Calculated properties

| Formula | Space group | Case | experimental value | Theory | Result |
|---|---|---|---|---|---|
| Fe₅Co₂Ni | I4/mmm | - | - | DFT-r2SCAN | length of lattice vector a 5.690 Å; c-axis length 5.694 Å |
| Mg2Y3Au3In | Cm | - | - | DFT-r2SCAN | length of lattice vector a 7.652 Å; lattice constant b 13.10 Å; c-axis length 4.071 Å |
| Ti₅Pd | Cmmm | vanadium replacing titanium (site 2 of 3), 1 out of 20 | - | DFT-r2SCAN | length of lattice vector a 4.416 Å; lattice constant b 13.76 Å; c-axis length 3.220 Å; average distance from the dopant site to its 14 nearest neighbors 2.915 Å; ΔV/V (per-atom volumes) -0.986 % |
| 3C-gallium(III) phosphide | - | - | a = 5.45 Å (zincblende, table headed low temperature) | DFT-r2SCAN | length of lattice vector a 5.451 Å |
| TaNb₃P₄ | P1 | titanium replacing tantalum, 1 out of 4 | - | DFT-r2SCAN | length of lattice vector a 4.724 Å; lattice constant b 6.166 Å; c-axis length 9.445 Å; average distance from the dopant site to its 6 nearest neighbors 2.523 Å; ΔV/V (per-atom volumes) -0.181 % |
| La₂WO₆ | P2₁/c | sulfur replacing oxygen (site 2 of 3), 1 out of 24 | - | DFT-HSE06 | length of lattice vector a 5.676 Å; lattice constant b 6.152 Å; c-axis length 9.617 Å; average distance from the impurity site to its closest neighbour 2.572 Å; ΔV/V (per-atom volumes) 3.072 % |
| Sr2Rh4CuSb3 | C222 | - | - | DFT-PBEsol | length of lattice vector a 6.117 Å; lattice constant b 6.123 Å; c-axis length 10.89 Å |
| YNi₂Al₂ | I4/mmm | - | - | DFT-r2SCAN | length of lattice vector a 4.053 Å; c-axis length 19.77 Å; D_calc 5.323 g/cc; average nearest-neighbour interatomic distance 2.530 Å; minimum nearest-neighbour distance 2.370 Å |
| CrMo₃C₂N₂ | P3m1 | - | - | DFT-r2SCAN | length of lattice vector a 2.833 Å; c-axis length 11.13 Å; D_calc 8.414 g/cc; average nearest-neighbour interatomic distance 2.121 Å; minimum nearest-neighbour distance 2.046 Å |
| K2PbHfSe4 | P2/m | - | - | DFT-r2SCAN | length of lattice vector a 7.461 Å; lattice constant b 4.112 Å; c-axis length 7.869 Å |
| Co₂Hf₃Si₄ | C2/m | - | - | DFT-r2SCAN | length of lattice vector a 9.820 Å; lattice constant b 3.853 Å; c-axis length 7.426 Å; D_calc 9.537 g/cc; average nearest-neighbour interatomic distance 2.396 Å; conventional-cell β 108.4 degrees |
| SnPt₂STe₄Se | Cm | - | - | DFT-PBEsol | length of lattice vector a 20.53 Å; lattice constant b 3.978 Å; D_calc 8.537 g/cc; average nearest-neighbour interatomic distance 2.596 Å; conventional-cell β 90.99 degrees; average nearest-neighbor distance around Pt (CN = 6) 2.615 Å |
| SiSn | P4322 | - | - | DFT-PBEsol | length of lattice vector a 5.996 Å; c-axis length 5.937 Å; D_calc 4.568 g/cc; average nearest-neighbour interatomic distance 2.512 Å; shortest distance between non-H atoms 2.422 Å |
| Sc₄Ru₃Pd | P4/mmm | platinum replacing palladium, 1 out of 4 | - | DFT-r2SCAN | length of lattice vector a 4.537 Å; c-axis length 6.430 Å; average distance from the dopant site to its 8 nearest neighbors 2.800 Å; ΔV/V (per-atom volumes) -0.079 % |
| HgN₂ | C2/m | indium replacing mercury, 1 out of 12 | - | DFT-r2SCAN | length of lattice vector a 3.318 Å; lattice constant b 5.930 Å; c-axis length 7.492 Å; average distance from the dopant site to its 10 nearest neighbors 3.387 Å; ΔV/V (per-atom volumes) -7.920 % |
| ZnGePAs | I2₁2₁2₁ | silicon replacing germanium, 1 out of 8 | - | DFT-r2SCAN | length of lattice vector a 5.531 Å; lattice constant b 5.571 Å; c-axis length 10.92 Å; average distance from the dopant site to its 4 nearest neighbors 2.320 Å; ΔV/V (per-atom volumes) -0.619 % |
| RhPt₂CuAl₈ | P422 | - | - | DFT-PBEsol | length of lattice vector a 6.003 Å; c-axis length 5.180 Å |
| ScPtAl | Pnma | - | a = 6.428, b = 4.29, c = 7.545 Å (single crystal, 295 K, single-crystal XRD, on the paper's own axes) | DFT-r2SCAN | length of lattice vector a 6.454 Å; lattice constant b 4.306 Å; c-axis length 7.538 Å; D_calc 8.466 g/cc; average nearest-neighbour interatomic distance 2.598 Å; minimum nearest-neighbour distance 2.538 Å |
| Ga₄Al₂P₃As₃ | P4̄m2 | - | - | DFT-r2SCAN | length of lattice vector a 3.936 Å; c-axis length 16.69 Å |
| magnesium tetraboride (MgB₄) | Pnma | silver replacing magnesium, 1 out of 8 | - | DFT-r2SCAN | length of lattice vector a 5.534 Å; lattice constant b 4.398 Å; c-axis length 7.372 Å; average distance from the dopant site to its 5 nearest neighbors 2.462 Å; ΔV/V (per-atom volumes) 0.995 % |
| HfZrNb₂N₄ | C2/m | - | - | DFT-r2SCAN | length of lattice vector a 10.52 Å; lattice constant b 3.175 Å; c-axis length 5.496 Å; conventional-cell β 99.21 degrees |
| Hg₁₃Bi₂Se₉Te₆ | Cm | intermediate pair configuration | - | DFT-r2SCAN | length of lattice vector a 7.795 Å; lattice constant b 22.48 Å; c-axis length 11.34 Å; minimum Bi–Bi separation 5.220 Å |
| Au₈Ag₃Al₂ | Cmmm | tin replacing aluminum, 1 out of 4 | - | DFT-r2SCAN | length of lattice vector a 7.740 Å; lattice constant b 15.56 Å; c-axis length 4.107 Å; average distance from the dopant site to its 8 nearest neighbors 2.753 Å; ΔV/V (per-atom volumes) 3.460 % |
| MgHOF | Pnma | N substituting for O, 1 in 8 | - | DFT-HSE06 | length of lattice vector a 10.17 Å; lattice constant b 3.075 Å; c-axis length 4.697 Å; average distance from the impurity site to its closest neighbour 1.016 Å; ΔV/V (per-atom volumes) 1.226 % |
| TiTa₄NbC₆ | P3m1 | - | - | DFT-r2SCAN | length of lattice vector a 3.145 Å; c-axis length 15.38 Å |
| hexagonal triuranium octaoxide | - | hafnium replacing uranium, 11.1% Hf doping | - | DFT-PBEsol | length of lattice vector a 6.701 Å; c-axis length 4.101 Å; average distance from the dopant site to its 6 nearest neighbors 2.126 Å; ΔV/V (per-atom volumes) -1.626 % |
| barium iridate (BaIrO₃) | C2/c | - | a = 5.746, b = 9.929, c = 14.343 Å (6-layer polytype, polycrystal, powder X-ray diffraction, on the paper's own axes) | DFT-r2SCAN | length of lattice vector a 5.742 Å; lattice constant b 9.917 Å; c-axis length 14.39 Å; conventional-cell β 91.67 degrees |
| MgZnO2 | Cmmm | F substituting for O (site 3 of 4), 1 in 12 | - | DFT-r2SCAN | length of lattice vector a 4.241 Å; lattice constant b 12.99 Å; c-axis length 4.288 Å; average distance from the dopant site to its 6 nearest neighbors 2.247 Å; ΔV/V (per-atom volumes) 3.444 % |
| Ta₂BSe₂ | - | sulfur replacing selenium in a sheet, 1 out of 14 | - | DFT-r2SCAN | length of lattice vector a 3.378 Å; z_max − z_min of the atomic positions 5.909 Å; average distance from the dopant site to its 3 nearest neighbors 2.475 Å; relative variation of the area per atom -0.280 % |
| HfTiZn₂ | Fm3̄m | gold replacing zinc, 1 out of 16 | - | DFT-r2SCAN | length of lattice vector a 6.428 Å; average distance from the dopant site to its 8 nearest neighbors 2.830 Å; ΔV/V (per-atom volumes) 0.887 % |
| NbIr₄Al₅ | P4/mmm | - | - | DFT-r2SCAN | length of lattice vector a 2.967 Å; c-axis length 15.96 Å; D_calc 11.78 g/cc; average nearest-neighbour interatomic distance 2.610 Å; minimum nearest-neighbour distance 2.583 Å |
| cassiterite (stannic oxide) | - | copper replacing tin, 1 out of 8 | - | DFT-r2SCAN | length of lattice vector a 4.754 Å; c-axis length 3.162 Å; average distance from the dopant site to its 6 nearest neighbors 1.976 Å; ΔV/V (per-atom volumes) -1.941 % |